rev-vdW-DF2 gives a 2D slab of TaSnS4 (C2/m) (1 layer) (remark: doubtful) a work function of 5.85 eV.
rVV10 predicts that Sb substituting for Sn (site 3 of 3) in Sn5Te7 (P-3m1) (20% Sb) has a DOS near EF (about ±0.4 eV) of 0.590 states/eV per atom.
r2SCAN+D3(BJ)-ATM+SOC gives La2PtAs2 (P63/mmc) a DOS near EF (about ±0.2 eV) of 0.138 states/eV per atom.
HSE12s predicts that the (10-11) Cu4Al surface (P-3m1) (9.0 Å film) has a DOS near EF (about ±0.2 eV) of 0.270 states/eV per atom.
MACE-MPA-0 (machine-learned potential) predicts that Se substituting for Sb in Cs2SnSb2 (C2/c) (1 in 12) has a ΔE_sub of -1.20 eV.
HSE06 predicts that Ba-site La (La_Ba) in BaN6 (P21/m) (1 in 4) (remark: doubtful: it includes the strain energy of another functional's geometry) has a ΔE_sub of 1.61 eV.
optB88-vdW predicts that WRh3 (P63/mmc) has a DOS near EF (about ±0.4 eV) of 0.715 states/eV per atom.
DD-r2SCANH gives MgMoO4 (Cmcm) a calculated largest gap near EF of 7.262 eV and a calculated HOMO-LUMO energy gap ΔEHL of 7.262 eV. Measurements on MgMoO4 (C2/m) find a band gap of 4.97 eV (single crystal, optical absorption edge).
r2SCAN+D3(BJ) gives the (110) Ba2Pt3 surface (Cmce) (4.9 Å film) an ionisation energy of 3.11 eV.
r2SCAN+rVV10 gives the (010) surface of Sc3BiS6 (P21/m) (3.8 Å film) an electron affinity of 4.04 eV.
LDA gives AgInSTe (Cc) a calculated bandgap of 0.19 eV.
SCAN+rVV10 gives a neutral Sb-on-Ga antisite (next to 2 As and 2 Sb) in In2Ga2As3Sb (Pmm2) (32-atom cell) (remark: doubtful) a cell spin magnetic moment of 0.496 μ_B and a largest local magnetic moment (spin contribution) of 0.077 μ_B.